First-principles data

| formula | symmetry | system | functional | remark | result | experiment |
|---|---|---|---|---|---|---|
| Fe$_7$Co$_4$Pt$_3$ | P4/mmm, No. 123 | - | DFT (PBEsol) | - | DOS near E$_F$ (about ±0.4 eV) 0.827 states/eV per atom; spin polarisation near the Fermi level -55.61 %; maximum spin magnetic moment on a single atom 3.009 μB | - |
| cubic perovskite RbCdF$_3$ | - | shear strain of +2.25% between the [001] and [110] directions | GW (G0W0 from PBE) | - | theoretical band gap 6.06 eV | - |
| Cr$_2$WMoN$_4$ | Pmm2, No. 25 | - | DFT (PBEsol) | - | a-axis length 2.797 Å; unit-cell parameter b 5.422 Å; unit-cell edge length c 4.778 Å; calculated density 10.08 g/cm^3; average nearest-neighbour interatomic distance 2.069 Å; distance from nitrogen to the closest atom in its first coordination shell 2.054 Å | - |
| cubic double perovskite Ba$_2$YNbO$_6$ | - | - | DFT (PBEsol) | - | Poisson's ratio (Hill) 0.267; longitudinal sound velocity v$_l$ (polycrystalline) 6.463 km s⁻¹; transverse wave speed c$_T$ in a polycrystalline solid 3.646 km s⁻¹; Debye temperature (elastic) 491.3 K | - |
| CdHgTe$_2$ | P-4m2, No. 115 | - | DFT (PBE) | - | bulk modulus 35 GPa | - |
| TaTiC$_2$ | P4/mmm, No. 123 | +2.4% strain along the [100] axis, no transverse cell relaxation | DFT-LDA | - | DOS near E$_F$ (about ±0.2 eV) 0.305 states/eV per atom; average v$_F$ 6.800 10⁵ m/s | - |
| TiSiO$_4$ | F-43m, No. 216 | - | rigid-ion Morse (force field) | - | bulk modulus 109 GPa | - |
| AgAu$_4$Pd | P-6m2, No. 187 | under an applied pressure of 9 GPa | DFT (PBEsol) | - | volumetric change -4.797 % | - |
| CdMnCl$_4$ | - | two-dimensional (2D) nanosheet | HSE06 hybrid DFT | - | ionization potential 7.82 eV | - |
| Sn$_2$FeH$_6$ | Fm-3m, No. 225 | keeping the Pb$_2$FeH$_6$ lattice | DFT (PBEsol) | - | theoretical band gap 0.20 eV | - |
| PtSnV$_2$Se$_8$ | P3m1, No. 156 | - | PET-OMat-S (machine-learned potential) | doubtful: it includes the strain energy of another functional's geometry | E$_{form}$ -0.45 eV/atom | - |
| Li2TaNbO6 | R3 | +1.6% biaxial strain in the (0001) plane | mBJ | - | theoretical band gap 4.38 eV | - |
| WMoTe$_4$ | P-6m2, No. 187 | - | DFT-LDA | - | theoretical smallest direct gap 0.978 eV | - |
| AgCu2Sn | F-43m | - | PET-OMat-S (machine-learned potential) | - | lowest ω$_{opt}$(Γ) (< 0 if imaginary) 91.66 cm^-1 | - |
| GeSi$_7$ | Amm2, No. 38 | uniaxially strained by +1% along [001] | r2SCAN meta-GGA | - | theoretical band gap 0.65 eV | - |
| CsAlH$_4$ | Pnma, No. 62 | - | PET-MAD-S 1.6 (machine-learned potential) | - | volume per atom 19.5 Å³/atom | - |
| WMo$_2$VS$_8$ | Imm2, No. 44 | shear strain of +2.25% between the [001] and [010] directions | r2SCAN meta-GGA | - | DOS near E$_F$ (about ±0.4 eV) 0.216 states/eV per atom | - |
| Sr2TiHfO6 | I4/m | - | DFT (PBEsol) | - | volume per atom 12.6 Å³/atom | - |
| PbFI | - | sheet | vdW-DF-cx | - | EA 4.25 eV | - |
| Ta$_3$TiC$_4$ | Pmmm, No. 47 | - | DFT (PBE) | - | theoretical band gap 0.00 eV | - |
| WTiO$_4$ | Cmmm, No. 65 | uniaxially strained by +1.6% along [010] | DFT (PBEsol) | - | maximum distance from W to its first-shell neighbors 2.027 Å; mean ε$_{trans}$ -0.282 % | - |
| M'-type YTaO$_4$ | - | (001) in-plane biaxial strain of +1.6%, no out-of-plane cell relaxation | DFT (PBE) | without LO-TO splitting | highest optical phonon frequency at Γ 771 cm^-1 | unstrained YTaO4 (M' (modified monoclinic), P2/c): highest zone-centre phonon 818 cm⁻¹ (powder, Raman-active modes only, Raman spectroscopy) |
| MgCdSe$_2$ | P3m1, No. 156 | - | DFT (PBE) | - | E$_{form}$ -0.94 eV/atom | - |
| Cs | Fm-3m, No. 225 | - | MS2 | - | volume per atom 121.1 Å³/atom | Cs (Im-3m): volume 111.66 Å³/atom (78 K, diffraction) |